* SbAgSn$_2$Al$_2$ [P$\bar{6}$m2, #187]: PET-OMat-S (machine-learned potential) ΔH$_f$ 0.16 eV/atom
* ordered Ta$_{0.25}$Nb$_{0.75}$Sb [C2, #5]: GGA-PBEsol average Sb-site bond length (6 nearest neighbors) 2.783 angstrom
* K2NiO2 [I4/mmm], -3.6% biaxial strain in the (001) plane: PW91 lowest zone-centre optic mode frequency (negative when imaginary) 92.41 cm⁻¹
* Ge$_2$BiGaTe$_5$ [P3m1, #156]: LDA V/N 26.9 Å³ per atom
* AlBN$_2$ [Cmm2, #35]: vdW-DF V/N 12.4 Å³ per atom
* ZnAg$_2$O$_2$ [P2$_1$/c, #14], biaxial ε$_∥$ = +2%, (100) plane: GGA-PBE V/N 15.2 Å³ per atom
* ZnMg$_6$S$_7$ [R$\bar{3}$m, #166], -0.75% uniaxial deformation along [0001]: GGA-PBE hole effective mass (harmonic mean over directions) 0.985 m0, strain energy 0.433 meV atom⁻¹, axial stress under uniaxial loading (tensile positive) -0.986 GPa
* PbCdSeTe [P3m1, #156]: GGA-PBE m$_e$* 0.36 m0
* ordered KCl$_{0.75}$Br$_{0.25}$ [R$\bar{3}$m, #166], biaxial ε$_∥$ = +2%, (0001) plane: GGA-PBEsol out-of-plane strain ε$_⊥$ for the (0001) orientation -2.151 %
* ordered CsCl$_{0.5}$Br$_{0.5}$ [P4/mmm, #123], biaxial ε$_∥$ = +1.5%, (001) plane: PBEsol+D3(BJ) V/N 34.7 Å³ per atom
* NbCrNaO$_5$ [C2/c, #15]: PBE+U net spin moment 0.25 μ_B/atom
* Ni$_9$Cr$_2$Ti$_7$ [P$\bar{3}$, #147]: GGA-PBE net spin moment 0.25 μ_B/atom
* tellurium [P3$_1$21, #152]: PET-MAD-S 1.6+D3(BJ) (machine-learned potential) (remark: without LO-TO splitting) highest phonon wavenumber at q = 0 (without LO–TO splitting) 136 cm⁻¹ [measured: highest zone-centre phonon 141.2 cm⁻¹ (powder, Raman)]
* ordered YTa$_{0.5}$Nb$_{0.5}$O$_4$ [C2, #5]: GGA-PBEsol calculated min. direct gap 3.892 eV
* Cu$_3$Pt [R$\bar{3}$m, #166]: MS2 calculated energy band gap 0.00 eV [measured: Cu3Pt (disordered fcc (A1), Fm-3m): band gap 0 eV (metallic, no gap)]
* GeSi$_2$O$_6$ [C222, #21], -0.75% uniaxial deformation along [001]: PBE+D3(BJ) strain energy 0.172 meV atom⁻¹, axial stress under uniaxial loading (tensile positive) -0.483 GPa